Na3Ba3As2Bi (P-62m), at 3 GPa by evGW0@r²SCAN -> theoretical band gap 1.51 eV
Sr2UMgO6 (Fm-3m) by HSE06 -> theoretical band gap 4.16 eV
AuHg2AlSe4 (I-42m) by HSE06 -> theoretical band gap 0.37 eV
RhMnNi2Se8 (C2/m), at 1 GPa by r²SCAN+rVV10 (remark: not the ground state) -> theoretical band gap 0.00 eV
hexagonal NbB₂, (101̄0)-plane biaxial strain: +2.4% by HSE06 -> theoretical band gap 0.00 eV; vs observed: unstrained NbB2 (P6/mmm): band gap = 0 eV (a metal, no gap)
trigonal Li₃LuAs₂ (No. 164) by HSE06 -> theoretical band gap 0.67 eV
CCl3F3Si (C2/m) by r²SCAN+D3(BJ) -> theoretical band gap 6.83 eV
Lu2TeS (R-3m) by optB88-vdW -> theoretical band gap 0.00 eV
orthorhombic La₄NiPdN₄ (No. 65), (001)-plane biaxial strain: +1.2% by HSE06 -> theoretical band gap 0.00 eV
cubic Cu₃P (No. 221) by optB88-vdW -> theoretical band gap 0.87 eV
orthorhombic AlB₇N₈ (No. 44) by r²SCAN+rVV10 -> theoretical band gap 2.64 eV
Mn3Co2PtIr2 (Fmm2), on the lattice of Mn3Co2PtNi2 by HSE06 -> theoretical band gap 0.00 eV
tetragonal La₂PdMgSb₂O₂ (No. 115) by r2SCAN -> theoretical band gap 0.00 eV
tetragonal RbAlHf₂O₆ (No. 123) by HSE06 -> theoretical band gap 3.97 eV
tetragonal Ru₄Ni₅ (No. 139), in the unit cell of Ru₄Ir₅ by LDA -> theoretical band gap 0.00 eV
trigonal ordered Sr₀.₅Ca₀.₅O (No. 164), P3̄m1-type order, 12% pairs of dissimilar atoms by SCAN -> theoretical band gap 3.46 eV
monoclinic Zr₃Nb₅Si₈ (No. 6) by mBEEF -> theoretical band gap 0.00 eV
Sr2Rh2GeSi (P4mm), -3% biaxial strain in the (001) plane, other dimensions held by vdW-DF3-opt1 (remark: doubtful: it relaxed to a cell whose proportions differ from the given one's by over 8%) -> theoretical band gap 0.00 eV
tetragonal CS₂ (No. 136), pressure: 0.5 GPa by HSE06+D3 -> theoretical band gap 3.84 eV
Zr2FeIr (P4/mmm) by MN15-L -> theoretical band gap 0.00 eV
HfTa3SiC2 (Cmcm), on the lattice of HfZr3SiC2 by r2SCAN -> theoretical band gap 0.00 eV
hexagonal BS (No. 186) by BEEF-vdW -> theoretical band gap 0.00 eV; vs observed: BS (rhombohedral layered r-BS, R-3m): band gap = 3.1 eV (powder, 300 K, UV-visible absorption spectroscopy)
wolframite-type ScNbO₄ by PBEsol -> theoretical band gap 3.53 eV; vs observed: band gap = 4.8 eV (monoclinic wolframite-type, powder, UV-vis diffuse reflectance)
tetragonal SiGe₄C₃ (No. 121), (100)-plane biaxial strain: +1.5% by HSE06 -> theoretical band gap 0.99 eV